{"formula": "ordered Sn0.2Si0.8C", "sg": "Cm, no. 8", "case": "neutral Si vacancy (site 3 of 4), 30-site supercell", "xc": "PBEsol", "remark": "doubtful", "total magnetization of the cell [μB]": 1.926}
{"formula": "2H-WSSe", "sg": "P6_3mc, no. 186", "case": "freestanding sheet, 3L", "xc": "PBE+D3(BJ)", "cleavage energy Ecl [J/m2]": 0.7}
{"formula": "YNi2B2C", "sg": "I4/mmm, no. 139", "xc": "PBEsol", "unit-cell parameter a [Å]": 3.505, "unit cell dimension c [Å]": 10.31, "observed": "a = 3.526 Å (diffraction)"}
{"formula": "Ag2P2Te3S3", "sg": "Cm", "xc": "PBE", "remark": "doubtful", "hole effective mass mh* harmonically averaged over directions [m_e]": 1.217}
{"formula": "LiNbO3-type LiTaO3(11-20) slab", "case": "slab thickness = 7.7 Å", "xc": "PBEsol", "conduction band minimum below the vacuum level [eV]": 3.9}
{"formula": "Sn3S2Se4", "case": "Bi substituting for Sn (next to 3 S and 3 Se) in a sheet, 1 in 9", "xc": "SevenNet-0 (machine-learned potential)", "ΔE_sub [eV]": 0.5}
{"formula": "perovskite Ti3AlC", "case": "neutral C vacancy, 40 atoms per supercell, pure elements as reference", "xc": "PBEsol", "defect formation energy [eV]": 2.4}
{"formula": "InGaZnO4", "sg": "R3m, no. 160", "xc": "MACE-MPA-0 (machine-learned potential)", "cell volume per atom [Å3/atom]": 12}
{"formula": "Al6AsP2Sb3", "sg": "Cm", "xc": "HSE06@PBE", "calculated bandgap [eV]": 1.1}
{"formula": "C54 RuAl2", "case": "neutral interstitial Li atom, Al-rich limit, 24-atom supercell", "xc": "LDA", "remark": "doubtful: it includes the strain energy of another functional's geometry", "defect formation energy [eV]": 4.2}
{"formula": "rutile GeO2", "sg": "P42/mnm", "case": "(110) surface, 6.3 Å film", "xc": "r2SCAN", "conduction band minimum below the vacuum level [eV]": 5.8}
{"formula": "MnCoS2(10-10) slab", "sg": "P-3m1, no. 164", "case": "slab thickness = 11.3 Å", "xc": "PBE", "remark": "doubtful: it includes the strain energy of another functional's geometry", "surface formation energy [J/m2]": 0.6}
{"formula": "ordered GeSe0.25S0.75", "sg": "Pm, no. 6", "xc": "rev-vdW-DF2", "mean separation ⟨d⟩ between selenium and its 3 closest neighbors [Å]": 2.584, "mean separation ⟨d⟩ between sulfur and its 3 closest neighbors [Å]": 2.471}
{"formula": "V2HfTa2C5(0 1 0) slab", "sg": "Imm2, no. 44", "case": "slab thickness = 4.4 Å", "xc": "PBE", "surface formation energy [J/m2]": 1.6}
{"formula": "CaZnF4(0 0 1) slab", "sg": "I4_1/a, no. 88", "case": "slab thickness = 11.0 Å", "xc": "r2SCAN", "conduction band minimum below the vacuum level [eV]": 2.9}
{"formula": "Hf2TiCN2", "sg": "P3m1, no. 156", "xc": "r2SCAN", "density of states within about 0.2 eV of the Fermi energy [states/eV per atom]": 0.288}